Calculated properties

With DFT (PBEsol), we obtain for a neutral Y-on-W antisite defect in Y<sub>3</sub>WO<sub>7</sub> (C222<sub>1</sub>) (44-atom cell) a mean density of states in a window of roughly ±0.4 eV centred on E<sub>F</sub> of 0.178 states/eV per atom.
With DFT (PBEsol), we obtain for InGa<sub>2</sub>AlP<sub>2</sub>As<sub>2</sub> (Fmm2) a bulk elastic modulus of 73 GPa.
Calculations on substitutional I on the Se site in AuGaSe<sub>2</sub> (P4<sub>2</sub>/m) (1 in 16) with SevenNet-0 (machine-learned potential) yield a substitution energy E<sub>sub</sub> of 0.35 eV.
Calculations on substitutional Ti on the vanadium site in Cd<sub>2</sub>InVAs<sub>4</sub> (I-4) (1 in 4) with r2SCAN meta-GGA yield a mean density of states in a window of roughly ±0.4 eV centred on E<sub>F</sub> of 0.333 states/eV per atom.
Calculations on Ta<sub>3</sub>NbB<sub>4</sub> (Pm-3m) with WC (remark: doubtful: it includes the strain energy of another functional's geometry) yield a mixing enthalpy with respect to Fm-3m TaB and Fm-3m NbB of -1.502 meV atom⁻¹.
With M06-HF, we obtain for Na10CuAgAs4 (P2/m) a median optical transition energy of 7.932 eV.
With DFT (PBEsol), we obtain for a neutral Si vacancy defect (site 1 of 2) in Nb<sub>3</sub>WSi<sub>2</sub>C<sub>6</sub> (P3m1) (36-atom cell, from the pure elements) a defect formation enthalpy ΔH<sub>f</sub> of 4.31 eV.
Calculations on substitutional Nb on the Ta site in ScTaFe<sub>4</sub> (F-43m) (1 in 4) with r2SCAN meta-GGA yield an a of 6.945 Å, an avg. dopant–NN distance (16 neighbors) of 2.918 Å and a volume change per atom of 0.204 %.
With SevenNet-0 (machine-learned potential), we obtain for wolframite indium niobate a cell volume per atom of 12.6 Å³ per atom. In the lab, InNbO4 (P2/c) shows a volume of 11.96 Å³/atom (diffraction).
With HSE06 hybrid DFT, we obtain for BaLa<sub>4</sub> (I4/mmm) a mean density of states in a window of roughly ±0.2 eV centred on E<sub>F</sub> of 1.217 states/eV per atom.
With DFT (PBEsol), we obtain for a thin film exposing the (100) face of MnCo<sub>4</sub>Ni<sub>4</sub> (about 11 Å thick (on the ordered crystal's own axes), with Pt for the outermost Ni) a mean density of states in a window of roughly ±0.2 eV centred on E<sub>F</sub> of 1.246 states/eV per atom, a degree of spin polarisation around E<sub>F</sub> of -42.78 % and a largest on-site spin moment of 3.150 μB.
Calculations on the (110) facet of Ti<sub>2</sub>Nb<sub>3</sub>N<sub>5</sub> (I4/mmm) (4.3 Å film) with r2SCAN meta-GGA yield a mean density of states in a window of roughly ±0.2 eV centred on E<sub>F</sub> of 0.559 states/eV per atom.
With HSE06 hybrid DFT, we obtain for substitutional Ru on the Si site (4-fold site) in benitoite-type BaSi<sub>4</sub>O<sub>9</sub> (1 in 8) an a of 6.495 Å, a unit-cell parameter c of 9.449 Å, an avg. dopant–NN distance (4 neighbors) of 1.879 Å and a volume change per atom of 2.434 %.
Calculations on substitutional S on the O site (site 2 of 4) in Cd<sub>2</sub>SnSi<sub>2</sub>O<sub>8</sub> (C2/m) (1 in 16) with vdW-DF2 (remark: doubtful: it includes the strain energy of another functional's geometry) yield a substitution energy E<sub>sub</sub> of 3.33 eV.
With SCAN+rVV10, we obtain for Sc<sub>8</sub>As<sub>3</sub>Te<sub>3</sub>Se (R-3m) a mean density of states in a window of roughly ±0.4 eV centred on E<sub>F</sub> of 0.507 states/eV per atom.
Calculations on substitutional Ni on the Zn site in MgZn<sub>2</sub>Al<sub>2</sub> (I4/mmm) (1 in 10) with r2SCAN meta-GGA yield a mean density of states in a window of roughly ±0.4 eV centred on E<sub>F</sub> of 0.322 states/eV per atom.